[PET-MAD-S 1.6+D3(BJ) (machine-learned potential)] YLuAt6 [Amm2, no. 38]: volume = 39.6 Å³ per atom
[r2SCAN] CaMg3H4P4 [P2, no. 3] (remark: doubtful: it relaxed to a cell whose proportions differ from the given one's by over 8%): volume = 18.1 Å³ per atom
[PET-OMAD-S+D3(BJ) (machine-learned potential)] Ga4TeSe3 [Pm]: volume = 24.2 Å³ per atom
[SCAN] Pb3SnSeTe3 [P4/mmm, no. 123], +1% (001) biaxial strain: volume = 33.1 Å³ per atom
[TM] Ti2GaN [R-3m, no. 166], under 10 GPa pressure: volume = 12.2 Å³ per atom
[rSCAN] AgYScAl [F-43m]: volume = 22.0 Å³ per atom
[MACE-MPA-0+D3(BJ) (machine-learned potential)] SrO2 [Immm, no. 71]: volume = 15.4 Å³ per atom [experiment: SrO2 (I4/mmm): volume = 13.76 Å³/atom (diffraction)]
[HSE06] MgZn3Se2Te2 [P3m1, no. 156], under 4 GPa pressure: volume = 25.2 Å³ per atom
[PBE0] BaCa2SeO6 [R-3, no. 148], +1% (0001) biaxial strain: volume = 14.3 Å³ per atom
[SevenNet-l3i5 (machine-learned potential)] BaNb2O6 [C2/m, no. 12]: volume = 16.3 Å³ per atom [experiment: BaNb2O6 (P21/c): volume = 13.86 Å³/atom (diffraction)]
[HSE06+D3(BJ)] InGaTe2 [P3m1, no. 156], -1.2% (0001) biaxial strain: volume = 30.6 Å³ per atom
[r2SCAN+SOC] RbKS5 [Cm, no. 8], under 4.5 GPa pressure: volume = 24.1 Å³ per atom